Calculated properties

At the GGA-PBEsol level, K2PdC2 in P-3m1 (remark: without LO-TO splitting) shows a highest-frequency Γ mode without LO–TO splitting of 1849 cm-1. Experimentally, it has a highest zone-centre phonon of 1850 cm⁻¹ (powder, Raman).

At the MACE-MPA-0 (machine-learned potential) level, tetragonal SrFe<sub>2</sub>ZrO<sub>6</sub> in P4/mmm, No. 123 (remark: without LO-TO splitting) shows a highest-frequency Γ mode without LO–TO splitting of 656 cm-1.

At the PET-MAD-S 1.6 (machine-learned potential) level, monoclinic Al<sub>3</sub>B<sub>5</sub>N<sub>4</sub>As<sub>4</sub> in Cm, No. 8 (remark: without LO-TO splitting) shows a highest-frequency Γ mode without LO–TO splitting of 1475 cm-1.

At the GGA-PBEsol level, cassiterite (SnO<sub>2</sub>) (+1.5% biaxial strain in the (110) plane, other dimensions held) (remark: without LO-TO splitting) shows a highest-frequency Γ mode without LO–TO splitting of 701 cm-1. In the lab, unstrained SnO2 (rutile, P42/mnm) shows a highest zone-centre phonon of 782 cm⁻¹ (single crystal, B2g).

According to GGA-PBE, trigonal ScCuS<sub>2</sub> in P3m1, No. 156 (at 3 GPa) (remark: without LO-TO splitting) has a highest-frequency Γ mode without LO–TO splitting of 373 cm-1.

At the GGA-PBE level, rhombohedral MgZn<sub>4</sub>O<sub>5</sub> in R-3m, No. 166 (remark: without LO-TO splitting) shows a highest-frequency Γ mode without LO–TO splitting of 568 cm-1.

At the MACE-MPA-0+D3(BJ) (machine-learned potential) level, tetragonal Sr<sub>2</sub>PbTiO<sub>6</sub> in I4/m, No. 87 (remark: without LO-TO splitting) shows a highest-frequency Γ mode without LO–TO splitting of 724 cm-1.

According to EAM (force field), tetragonal WPt in P4/mmm, No. 123 (remark: without LO-TO splitting) has a highest-frequency Γ mode without LO–TO splitting of 148 cm-1.

According to r²SCAN, cubic perovskite KNiF<sub>3</sub> in Pm-3m, No. 221 (+0.75% biaxial strain in the (001) plane) (remark: not the ground state; without LO-TO splitting) has a highest-frequency Γ mode without LO–TO splitting of 453 cm-1. When unstrained KNiF3 (cubic perovskite, Pm-3m) is measured, the highest zone-centre phonon is 446 cm⁻¹ (infrared-active stretching mode, infrared spectroscopy).

At the GGA-PBEsol level, orthorhombic W<sub>2</sub>MoSi<sub>6</sub> in C222, No. 21 (+1.2% biaxial strain in the (100) plane) (remark: without LO-TO splitting) shows a highest-frequency Γ mode without LO–TO splitting of 406 cm-1.

According to EAM (force field), AlCu in P-6m2 (+2% uniaxial strain along [1-100]) (remark: without LO-TO splitting) has a highest-frequency Γ mode without LO–TO splitting of 306 cm-1.

According to MACE-MPA-0 (machine-learned potential), CV2 in P-3m1 (+0.75% biaxial strain in the (0001) plane) (remark: without LO-TO splitting) has a highest-frequency Γ mode without LO–TO splitting of 551 cm-1.

At the GGA-PBE level, K2NiF4-type Ba<sub>2</sub>SnO<sub>4</sub> (-3.6% biaxial strain in the (001) plane, other dimensions held) (remark: without LO-TO splitting) shows a highest-frequency Γ mode without LO–TO splitting of 697 cm-1.

At the GGA-PBEsol level, alpha-cristobalite GeO2 in P41212 (+1% uniaxial strain along [110]) (remark: without LO-TO splitting) shows a highest-frequency Γ mode without LO–TO splitting of 908 cm-1. Experiment gives unstrained GeO2 (rutile, P42/mnm) a highest zone-centre phonon of 870 cm⁻¹ (B2g Raman).

According to PET-MAD-S 1.6 (machine-learned potential), monoclinic Au<sub>2</sub>CuSn in P2<sub>1</sub>/m, No. 11 (remark: without LO-TO splitting) has a highest-frequency Γ mode without LO–TO splitting of 175 cm-1.

At the GGA-PBE level, a sheet of W2Se3S (remark: without LO-TO splitting) shows a highest-frequency Γ mode without LO–TO splitting of 388 cm-1.

According to PET-OMat-S+D3(BJ) (machine-learned potential), trigonal SiS<sub>2</sub> in P3<sub>1</sub>21, No. 152 (remark: without LO-TO splitting) has a highest-frequency Γ mode without LO–TO splitting of 540 cm-1. Experiment gives SiS2 (bulk chain structure of edge-sharing tetrahedra, Ibam) a highest zone-centre phonon of 630 cm⁻¹ (Raman).

At the PET-OMat-S (machine-learned potential) level, rock-salt ScAs (-1% biaxial strain in the (001) plane) (remark: without LO-TO splitting) shows a highest-frequency Γ mode without LO–TO splitting of 233 cm-1.

According to GFN1-xTB (tight binding), wurtzite AlP (remark: without LO-TO splitting) has a highest-frequency Γ mode without LO–TO splitting of 372 cm-1.

According to CHGNet 0.3.0 (machine-learned potential), CdI2-type PdTe<sub>2</sub> (+3.6% biaxial strain in the (0001) plane, other dimensions held) (remark: without LO-TO splitting) has a highest-frequency Γ mode without LO–TO splitting of 138 cm-1.

At the r2SCAN+D4 level, WZ InP (remark: without LO-TO splitting) shows a highest-frequency Γ mode without LO–TO splitting of 337 cm-1. In the lab, InP (zinc blende (B3), F-43m) shows a highest zone-centre phonon of 306.9 cm⁻¹ (confocal micro-Raman).

According to MACE-MPA-0 (machine-learned potential), rhombohedral MnCo<sub>3</sub>PbGa<sub>3</sub> in R3, No. 146 (remark: doubtful: it relaxed to a cell whose proportions differ from the given one's by over 8%; without LO-TO splitting) has a highest-frequency Γ mode without LO–TO splitting of 250 cm-1.

According to MEAM (force field), orthorhombic Mn<sub>2</sub>Fe<sub>2</sub>Ni in Fmm2, No. 42 (remark: without LO-TO splitting) has a highest-frequency Γ mode without LO–TO splitting of 262 cm-1.

According to PET-MAD-S 1.6 (machine-learned potential), rock-salt CuO (at 8 GPa) (remark: without LO-TO splitting) has a highest-frequency Γ mode without LO–TO splitting of 409 cm-1. In experiments on CuO (monoclinic tenorite, C2/c) at ambient pressure, the highest zone-centre phonon is 633.5 cm⁻¹ (powder, in situ Raman).